DFT results

Crystal  Space group  Case  Method  Remark  Result  observed
cubanite (CuFe2S3)  -  -  PBE0  -  calculated Eg^dir 2.70 eV  -
Cr7C3  Pnma  -  revTPSS  -  Cr spin magnetic moment ms 0.00 μ_B  -
Tl2SnS3  C2/m  on the r2SCAN+rVV10 structure  evGW0  -  calculated E_gap 1.97 eV  band gap 1.44 eV (indirect)
vuorelainenite (MnV2O4)  -  -  BEEF-vdW  -  Mn spin magnetic moment ms 3.83 μ_B; V spin magnetic moment ms 1.46 μ_B  ordered moment 4.2 μB (for Mn, roughly, at 5 K, by neutron diffraction, on a powder), ordered moment 1.3 μB (for V, roughly, at 5 K, by neutron diffraction, on a powder)
diamond (C)  -  -  vdW-DF3-opt2  without LO-TO splitting  ω_max(Γ) 1298 cm^-1  highest zone-centre phonon 1332 cm⁻¹ (diamond, single crystal, T2g, Raman)
tetragonal Eu2ZnGe2OS6  P-42_1m  -  vdW-DF2  -  Eu spin magnetic moment ms 6.71 μ_B  -
L21 Ni2MnIn  -  -  r2SCAN+D3  -  enthalpy of formation -0.22 eV per atom  formation enthalpy -97.99 kJ/mol (298 K, direct reaction calorimetry)
HfAu  P4/nmm  -  LAK  -  enthalpy of formation -0.52 eV per atom  -
312 MAX phase Ti3GeC2  -  -  r2SCAN meta-GGA  -  cohesive energy per atom 6.48 eV per atom  -
monoclinic BaTe4O9  C2/c  -  HSE06 hybrid DFT  -  ε∞ 3.76  -
monoclinic Na6Si3OS8  P2_1/c  -  r2SCAN0  -  calculated Eg^dir 5.78 eV  -
Li2ZrF6  P-31m  -  HSEsol  -  enthalpy of formation -3.60 eV per atom  -
cubic CeRh3  Pm-3m  -  r2SCANh  -  V/N 16.2 Å^3/atom  volume 16.28 Å³/atom (diffraction)
mcconnellite (CuCrO2)  -  -  r2SCAN0  -  enthalpy of formation -1.92 eV per atom  formation enthalpy -670.8 kJ/mol, or -1.738 eV/atom (delafossite 3R, powder, 298 K, third-law analysis of literature emf data with measured heat capacity)
monoclinic Na2In2GeS6  Cc  at the r2SCAN+rVV10 geometry  QSGW with the vertex  -  calculated Eg^dir 4.31 eV  band gap 3.17 eV (powder, 298 K, UV-vis diffuse reflectance)
full-Heusler Ni2NbSn  -  -  rev-vdW-DF2  -  sound velocity, longitudinal 4.96 km s⁻¹; S-wave velocity VS 2.01 km s⁻¹; T_Debye 264 K  Debye temperature 206 K (calorimetric, low-temperature specific heat)
Y2C electride  -  -  DFT (PBE)  -  V/N 23.1 Å^3/atom  volume 22.71 Å³/atom (diffraction)
double perovskite Ba2MgWO6  Fm-3m  -  r2SCAN+D4  -  enthalpy of formation -3.05 eV per atom  -
monoclinic ZrS3  P2_1/m  -  revPBE+D3  the highest of several in any direction  ωLO(Γ) 511 cm^-1  -
olivine Co2SiO4  -  -  RPBE  -  Co spin magnetic moment ms 2.50 μ_B  ordered moment 3.9 μB (for Co, 4.2 K, Co1 (4a) site, neutron diffraction)
monoclinic AlVTe2O8  P2_1/c  -  revPBE+D3  -  length of lattice vector a 7.890 angstrom; unit cell dimension b 4.828 angstrom; c-axis lattice parameter 17.639 angstrom; lattice parameter β 113.27 deg  a = 7.935 Å (298 K, X-ray diffraction, on the paper's own axes)
thenardite-type Cd2SiO4  -  -  revTPSS  -  C33 268 GPa; C44 22.5 GPa; C66 38.1 GPa  -
Ag2WO4  Pnn2  -  revPBE  -  highest zone-center phonon frequency with LO-TO splitting 864 cm^-1  -
O'3-NaNiO2  C2/m  -  rVV10  -  Ni spin magnetic moment ms 0.72 μ_B  ordered moment 1 μB (monoclinic Jahn-Teller distorted layered structure, powder, for Ni, neutron diffraction)
rhombohedral Bi2Te3  R-3m  on the r2SCAN+rVV10 structure  HISS  -  calculated Eg^dir 1.00 eV  smallest direct gap 0.18 eV
orthorhombic In4Te3  Pnnm  -  r2SCANh  -  calculated Eg^dir 0.80 eV  band gap 0.48 eV (In4Se3 type, orthorhombic, direct)
monoclinic Ga4SnSe7  Pc  -  r2SCAN+rVV10  -  V/N 26.4 Å^3/atom  volume 26.25 Å³/atom (293 K, diffraction)
hexagonal Be  P6_3/mmc  -  LAK  -  length of lattice vector a 2.266 angstrom; c-axis lattice parameter 3.565 angstrom  a = 2.29, c = 3.58 Å (hexagonal)
B1 SmTe  -  4f in valence  DFT (PBEsol)  -  bulk elastic modulus 42 GPa  bulk modulus 40 GPa (cubic)
gahnite (ZnAl2O4)  -  -  r2SCAN0  -  calculated Eg^dir 7.34 eV  -
monoclinic W10O29  P2/m  -  HSE06 hybrid DFT  -  total magnetic moment per atom 0.00 μB per atom  -
monoclinic Ca5(BO3)3F  Cm  -  vdW-DF2  -  V/N 13.2 Å^3/atom  volume 12.59 Å³/atom (diffraction)